DFT results

[GGA-PBEsol] W3SiC (space group Cmcm, #63): elastic Debye temperature θD = 350.4 K
[HSE06+D3] TiSn2S3Se3 (space group R3, #146), uniaxial strain ∥ [11-20]: -1%: volume per atom = 24.0 A^3/atom
[SCAN+rVV10] Cs2LiRuC6N6 (space group Fm-3m, #225): DOS near EF (about ±0.4 eV) = 0.257 states/eV per atom, spin polarization around the Fermi energy = -86.82 %, highest spin moment of any atom = 0.688 Bohr magnetons
[DFT-LDA] 2H-tungsten diselenide (space group P63/mmc, #194), +2.25% shear, axes [1-100] and [11-20]: orientationally averaged effective hole mass (harmonic average) = 0.793 m₀, total energy per atom referenced to zero strain = 2.567 meV per atom, shear stress component = 1.873 GPa; vs measured: WSe2 (2H (Bernal-stacked) bilayer, P63/mmc): hole mass = 0.38 m_e (few layers, 2 layers, scanning SET compressibility)
[HSE06 hybrid DFT] Mn2STe (space group Pmc21, #26): highest spin moment of any atom = 4.529 Bohr magnetons
[EV93] Y2CuAgO4 (space group P-6m2, #187): electron effective mass m* = 0.86 m₀
[GGA-PBEsol] fluorite-type magnesium fluoride: volume per atom = 10.0 A^3/atom; vs measured: MgF2 (P42/mnm): volume = 10.87 Å³/atom (diffraction)
[rSCAN] LiNbO3-type TiNiO3 (remark: not the ground state): net magnetization = 0.40 Bohr magnetons per atom; vs measured: TiNiO3 (R-3): saturation moment per atom = 0.446 μB (in a saturating field, 1.5 K, pulsed-field magnetisation)
[r2SCAN meta-GGA] Cu2BiAlSe4 (space group I-42m, #121): volume per atom = 24.5 A^3/atom
[DFT-LDA] magnesium boron nitride (space group P4/mmm, #123): theoretical minimum direct band gap = 0.577 eV
[rVV10] MnFe2PdCo2 (space group P4mm, #99): DOS near EF (about ±0.2 eV) = 0.652 states/eV per atom, spin polarization around the Fermi energy = -40.86 %, highest spin moment of any atom = 3.466 Bohr magnetons, magnetocrystalline anisotropy energy (MAE, easy axis positive) = 0.048 meV per atom, K_MCA (> 0 for an easy axis) = 0.608 MJ/m³, atomic orbital magnetic moment (most magnetic element) = 0.021 Bohr magnetons
[GGA-PBEsol] Ta2Zn2C (space group R-3m, #166) (remark: without LO-TO splitting): top zone-centre optical mode = 700 cm-1
[HSE06 hybrid DFT] Be2Cd3SSe4 (space group I-4m2), -3% biaxial strain in the (001) plane: lattice parameter along the a axis = 3.820 angstrom, cell parameter along the c axis = 30.56 angstrom, crystal density = 5.237 g/cc, ⟨dNN⟩ = 2.416 angstrom, minimum first-shell coordination distance d_min of Se = 2.259 angstrom, longest Se bond length in the first coordination shell = 2.605 angstrom
[r2SCAN+D3(BJ)] Bi4P2Se3 (space group P-3m1, #164): orientationally averaged effective hole mass (harmonic average) = 0.223 m₀
[TASK] AgAu3Ga4O8 (space group R-3m, #166): orientationally averaged effective hole mass (harmonic average) = 0.386 m₀
[MVS] CoPd2CuSn4 (space group P3m1, #156), fixed CoAu2CuSn4 cell: DOS near EF (about ±0.2 eV) = 0.589 states/eV per atom
[GGA-PBEsol] MnAu5 (space group Pmmn, #59), +2.4% (100) biaxial strain, out-of-plane dimension fixed: DOS near EF (about ±0.4 eV) = 0.385 states/eV per atom, spin polarization around the Fermi energy = -26.77 %, highest spin moment of any atom = 4.022 Bohr magnetons, mean biaxial stress (tension positive) = 6.970 GPa
[SOGGA11] Ga2NP (space group Pmn21, #31): elastic Debye temperature θD = 448.4 K
[HSE06 hybrid DFT] HfNb3Si2C6 (space group P3m1, #156): DOS near EF (about ±0.4 eV) = 0.286 states/eV per atom
[MACE-MPA-0 (machine-learned potential)] Ni3CuAl4 (space group P2/m, #10): Hill-averaged shear modulus GH = 62.21 GPa, Hill-averaged Young's modulus = 163.6 GPa, Poisson's ratio (Hill) = 0.315, vL (polycrystal) = 6.303 km s⁻¹, transverse wave speed cT in a polycrystalline solid = 3.278 km s⁻¹, elastic Debye temperature θD = 471.1 K
[r2SCAN+D3(BJ)] Si2HCl5 (space group P21/c, #14), at 1 gigapascals: lowest zone-center optical phonon frequency (negative if imaginary) = 19.80 cm-1
[DFT-LDA] Ba5Mg (space group Cmmm, #65): DOS near EF (about ±0.2 eV) = 1.421 states/eV per atom
[r2SCAN meta-GGA] In5Ga3Sb8 (space group C2/m, #12): theoretical VBM–CBM gap = 0.00 eV
[PET-MAD-S 1.6+D3(BJ) (machine-learned potential)] ScGaCl6 (space group C2): volume per atom = 24.3 A^3/atom
[rSCAN] silicon diphosphide (space group Pa-3, #205), fixed GeP2 cell: DOS near EF (about ±0.4 eV) = 0.132 states/eV per atom
[HSE06+D3(BJ)] VTeS (space group P2/m, #10), AFM stacking of FM (010) layers: DOS near EF (about ±0.4 eV) = 0.261 states/eV per atom, spin polarization around the Fermi energy = 12.87 %, highest spin moment of any atom = 1.564 Bohr magnetons
[DFT-LDA] HgSbTe2 (space group Amm2, #38): DOS near EF (about ±0.2 eV) = 0.419 states/eV per atom, mean carrier speed at the Fermi energy = 7.948 10⁵ m/s
[r2SCAN meta-GGA] vanadium monoxide (space group P4/nmm, #129): formation enthalpy = -1.87 eV/atom; vs measured: VO (face-centred cubic, Fm-3m): formation enthalpy = -431.8 kJ/mol (298 K)
[rev-vdW-DF2] HfZrSeS5 (space group Pm, #6): lowest zone-center optical phonon frequency (negative if imaginary) = 67.05 cm-1
[r2SCAN+D3(BJ)-ATM] CI3F3Ge (space group C2/m, #12): electron effective mass m* = 1.17 m₀
[BLYP] Ni4Cu3In3 (space group P2/m, #10): volume per atom = 16.2 A^3/atom
[EAM (force field)] Ti5Ta (space group P-62m, #189): lowest zone-center optical phonon frequency (negative if imaginary) = 92.12 cm-1